With PBE, we obtain for Al1 In1 Sb2 in P-4m2, tetragonal (remark: without LO-TO splitting) an ω_max(Γ) of 298 cm^-1.
Calculations on Bi1 Cl1 Pb1 Zn1 in P-6m2, hexagonal (+1% biaxial strain in the (0001) plane) with rev-vdW-DF2 yield an a-axis length of 3.552 Å, a lattice constant c of 20.65 Å, a calculated density of 7.610 g/cc, an average nearest-neighbor distance of 2.874 Å, a shortest Zn–X distance (X in the first shell) of 2.334 Å and a longest center-to-vertex distance in the Zn coordination polyhedron of 2.457 Å.
Calculations on Mg2 N2 Sr1 in P4mm, tetragonal with PBEsol yield an electron band mass of 0.22 mₑ.
With LDA, we obtain for C1 Nb1 Si1 Ta1 in R3m, rhombohedral a density of states N(E) averaged over approximately EF ± 0.2 eV of 0.673 states/eV per atom and an average Fermi velocity of 4.986 10⁵ m/s.
With LDA, we obtain for Mg1 O3 Si1 in C2/m, monoclinic (+3% biaxial strain in the (100) plane, other dimensions held) a direction-averaged in-plane stress σip (positive for tension) of 11.99 GPa.
Calculations on Hf1 S2 Se2 Sn1 in P3m1, trigonal (-2.25% uniaxial strain along [11-20], other dimensions held) with SevenNet-l3i5+D3(BJ) (machine-learned potential) (remark: without LO-TO splitting) yield an ω_max(Γ) of 322 cm^-1.
Calculations on Sb1 Sc1 Se2 Te1 in R3m, rhombohedral with r²SCAN+rVV10 yield a calculated smallest direct gap of 0.895 eV.
With rev-vdW-DF2, we obtain for Cr1 S2 Se2 Ta1 in P3m1, trigonal (-1.5% biaxial strain in the (0001) plane) a V/N of 18.6 Å^3/atom.
With PET-MAD-S 1.6 (machine-learned potential), we obtain for C1 Hf2 N3 Ti2 in Cm, monoclinic (remark: without LO-TO splitting) an ω_max(Γ) of 636 cm^-1.
With PET-OMat-S (machine-learned potential), we obtain for Co1 Fe2 Ni1 in Pmmm, orthorhombic (-1% biaxial strain in the (001) plane) a strain energy of 3.037 meV/atom and a direction-averaged in-plane stress σip (positive for tension) of -4.761 GPa.
With PBEsol, we obtain for Sr2ZrSnO6 in I4/m (+0.8% uniaxial strain along [001]) a strain energy of 0.658 meV/atom and a uniaxial stress (+ tensile, − compressive) of 2.112 GPa.
With rev-vdW-DF2, we obtain for O1 Pb2 Se1 in P-4m2, tetragonal a V/N of 23.9 Å^3/atom.
With optB88-vdW, we obtain for S2 Ti1 in P-3m1, trigonal (on the lattice of SnS2) a compression modulus of 13 GPa. Experiment gives S2 Ti1 (P-3m1) a bulk modulus of 45.9 GPa (by x-ray diffraction under pressure).
With PBE+D3(BJ), we obtain for wurtzite MgTe in P6_3mc, hexagonal (remark: without LO-TO splitting) an ω_max(Γ) of 267 cm^-1.
Calculations on Hf1 N4 Si2 in R3m, rhombohedral (-1% biaxial strain in the (11-20) plane) with GFN1-xTB (tight binding) yield a strain energy of 2.127 meV/atom and a direction-averaged in-plane stress σip (positive for tension) of -3.386 GPa.
With SevenNet-0 (machine-learned potential), we obtain for Ga1 In1 S3 in R3c, rhombohedral (remark: without LO-TO splitting) an ω_max(Γ) of 330 cm^-1.
With PBE+U, we obtain for galaxite (MnAl2O4) an a-axis length of 8.300 Å. As measured, it has a = 8.258 Å (galaxite, spinel, 298 K, X-ray diffraction).
With rSCAN, we obtain for N2 Nb1 Ru1 in P-6, hexagonal (at 6 GPa) a density of states N(E) averaged over approximately EF ± 0.4 eV of 0.565 states/eV per atom.
Calculations on Ga1 In1 Se2 in R3m, rhombohedral with PBE+D3(BJ) yield an E_f of -0.51 eV per atom.
Calculations on Mg2 O4 Ti1 in Fd-3m, cubic (at 10 GPa) with PBEsol yield an a-axis length of 8.226 Å, a calculated density of 3.830 g/cc and an average nearest-neighbor distance of 1.879 Å. As measured, Mg2 O4 Ti1 (cubic spinel, Fd-3m) at ambient pressure has a = 8.45 Å (ceramic, as sintered, X-ray diffraction). As measured, Mg2 O4 Ti1 (cubic, Fd-3m) at ambient pressure has a density of 3520 kg/m³.
With PBE+U, we obtain for ilmenite-type MnNiO3 in R-3 a calculated electronic band gap of 1.70 eV. In experiments on MnNiO3 (rhombohedral, R-3), the band gap is 2.2 eV (nanostructure, UV-visible absorption).
Calculations on Ga1 N2 Y1 in R-3m, rhombohedral with PET-MAD-S 1.6 (machine-learned potential) yield an elastic stiffness c44 of 70.80 GPa, an isotropic Poisson ratio (VRH) of 0.353, a polycrystalline longitudinal sound velocity of 6.381 km s⁻¹, a transverse sound velocity vt of the polycrystalline aggregate of 3.042 km s⁻¹ and a θD from elastic constants of 445.8 K.
With r²SCAN+rVV10, we obtain for Hf2ZrO6 in P-3m1 an electron band mass of 1.12 mₑ.
With PBE+D3(BJ), we obtain for Hg2 Te3 Zn1 in C2, monoclinic an E_f of -0.15 eV per atom.
Calculations on Al2 Mg1 O4 in R3m, rhombohedral with MACE-MPA-0 (machine-learned potential) yield an E_f of -3.08 eV per atom. Experiment gives Al2 Mg1 O4 (spinel, Fd-3m) a formation enthalpy of -549.5 kcal/mol, or -3.404 eV/atom (298.15 K, activity-corrected Al-Mg melt equilibrium).
With SevenNet-0 (machine-learned potential), we obtain for Pd2 Si1 in Pnma, orthorhombic a lowest zone-center optical phonon frequency (negative if imaginary) of 47.69 cm^-1.
Calculations on Sr3NiTa2O9 in P-3m1 with PBE+U yield a V/N of 13.2 Å^3/atom.
With PBE0, we obtain for ScPb2NbO6 in Amm2 a calculated smallest direct gap of 4.474 eV. When ScPb2NbO6 (alloy, Pm-3m) is measured, the band gap is 3.2 eV (optical absorption edge).
Calculations on Al3 Ga2 In1 N6 in P3m1, trigonal (-2.4% biaxial strain in the (10-10) plane, other dimensions held) with r2SCAN yield a strain energy of 20.15 meV/atom and a direction-averaged in-plane stress σip (positive for tension) of -12.23 GPa.
With PET-MAD-S 1.6 (machine-learned potential), we obtain for TaC in R3m a V/N of 14.0 Å^3/atom. Experimentally, TaC (Fm-3m) has a volume of 11.04 Å³/atom (diffraction).
With r2SCAN, we obtain for Nb3WC2 in Cm (remark: doubtful: it includes the strain energy of another functional's geometry) an E_f of -0.51 eV per atom.
With PBEsol, we obtain for Al8 C3 Sn3 in C2/m, monoclinic (at 2.5 GPa) an a-axis length of 21.59 Å, a cell parameter along the b axis of 3.232 Å, a lattice constant c of 7.052 Å, a calculated density of 4.297 g/cc, an average nearest-neighbor distance of 2.134 Å and a shortest Sn–X distance (X in the first shell) of 2.631 Å.